Simulation summary

Compound; Symmetry; System; Theory; Remark; Calculated minimum direct band gap [eV]; measured
ordered GaSe₀.₇₅S₀.₂₅; P3m1; -; optB86b-vdW; -; 0.833; -
ordered Si₀.₅Ge₀.₅; Cm; +3% biaxial strain in the (001) plane; HSE06; -; 0.878; -
WMoTeSe₃; P1; -; HSE06@PBE; -; 1.534; -
PbSiBr6; C2; -; B3PW91; -; 3.524; -
GaAlAsSb; Pmm2; -; rev-vdW-DF2; doubtful: the gap is so narrow that the bands may be crossed or inverted; 0.163; -
ordered Ge₀.₂₅Si₀.₇₅; P2₁/m; at 3 GPa; GW (G0W0@PBE); -; 0.720; -
SnSi3O8; C2/m; -1% biaxial strain in the (010) plane; GLLB-SC; -; 6.224; -
ScAlO3; R3c; -; GW (G0W0@PBE); -; 7.366; -
BaCaTi2O6; Fm-3m; -; WC; -; 1.937; -
Cd2SnMgO4; Pmm2; -; PBE0@PBE; -; 3.241; -
GaAl₂As₂Sb; P3m1; -; HSEsol; -; 0.579; -
ScZnAlO4; R3m; -; r²SCAN+rVV10; -; 3.778; -
SnPt2S6; -; sheet; GLLB-SC; -; 2.778; -
scheelite HfGeO₄; -; -; GLLB-SC; -; 6.675; -
Ge2N2O; Imm2; +3% uniaxial strain along [010]; GLLB-SC; -; 4.158; -
Al₄SbPAs₂; Pm; -2% biaxial strain in the (001) plane; HSE06@PBE; -; 1.112; -
Pt₃CdSe₄; -; 2D sheet; HSEsol; -; 1.095; -
h-BN; P63/mmc; at 1.5 GPa; PBE0; -; 5.399; BN (hexagonal layered, P63/mmc): smallest direct gap 6.36 eV (film, 300 K, photocurrent excitation spectroscopy)
ordered ZnSe₀.₅S₀.₅; P3m1; -; HSE06; -; 2.614; -
BiAlO₃; R3m; -; r2SCAN; -; 3.347; -
AlGaAs2; Pmn21; -; PBEsol; -; 1.017; -
CuInW₂O₈; P2; -; GW (G0W0@PBEsol); -; 1.236; -
W3MoS4Te4; P3m1; -1% biaxial strain in the (0001) plane; PBE; doubtful: the gap is so narrow that the bands may be crossed or inverted; 0.192; -
WMoSTe₃; P3m1; +2% uniaxial strain along [1-100]; HSE06@PBE; -; 1.046; -